Calculated properties

When ZnS (P63mc) is measured, the volume is 19.81 Å³/atom (diffraction).
Task: estimate the HSE06 hybrid DFT result for ZnS [P42/mnm].
Answer: average volume per atom 21.0 A^3/atom

Q: What does PBEsol with the coupling to phonons give for tetragonal BiThSb [I4/mmm]?
A: The electronic specific heat coefficient γ is 3.02 mJ/(mol K²).

Task: estimate the r2SCAN+rVV10 result for tetragonal Pb₄AuRb₃H₂ [P4̄m2].
Answer: formation enthalpy -0.24 eV atom⁻¹

Q: What does G0W0 with spin-orbit coupling give for rhombohedral HgCaO₂ [R3̄m]?
A: The calculated electronic band gap is 4.26 eV.

Q: What does r2SCAN meta-GGA give for orthorhombic TiZr₂CaN₄ [Cmmm]?
A: The net magnetization is 0.00 Bohr magnetons per atom.

Q: What does r2SCAN+rVV10 with independent particles and HSE06's gap, where absorption reaches 1 per μm give for rhombohedral La₄Ge₃S₁₂ [R3c] (remark: by direct transitions alone, 0.13 eV above the indirect gap)?
A: The optical absorption edge taken at α = 1 μm⁻¹ is 3.14 eV.

Q: What does r2SCAN meta-GGA give for monoclinic Li₅AsO₅ [C2/m]?
A: The calculated electronic band gap is 3.54 eV.

Task: estimate the DFT (PBEsol) result for cubic AlRhY₂ [Fm3̄m].
Answer: net magnetization 0.00 Bohr magnetons per atom

Q: What does r2SCAN meta-GGA give for hexagonal CuScSi [P6̄2m]?
A: The spectral bandwidth of optical hyperbolicity is 0.00 eV, the chroma in the L*a*b* color space is 2, the CIELAB lightness is 75, the CIELAB red–green component is 0.00, the b* value is 2 and the lowest plasma energy Ep over electric-field directions is 1.79 eV.

Experiment gives SnO2 (P42/mnm) a cohesive energy of 1381.1 kJ/mol, or 4.7714 eV per atom (atomisation enthalpy at 298 K). Experiment gives SnO2 (cassiterite, P42/mnm) a density of 6.9 g/cm³ (average for mineral).
Task: estimate the r2SCAN meta-GGA result for tetragonal tin dioxide [I4/m].
Answer: density 5.53 g/cm³, energy relative to competing phases 107 meV atom⁻¹ and atomisation energy per atom 4.74 eV atom⁻¹

Task: estimate the r2SCAN meta-GGA result for tetragonal thorium nitride bromide [P4/nmm].
Answer: frequency of the highest optical mode at the Γ point (LO–TO splitting included) 634 cm-1, wavenumber of the lowest infrared-active vibration 70 cm-1 and static birefringence 2.17

Task: estimate the r2SCAN+rVV10 result for rhombohedral Sn₃SrAs₄ [R3̄m].
Answer: net magnetization 0.00 Bohr magnetons per atom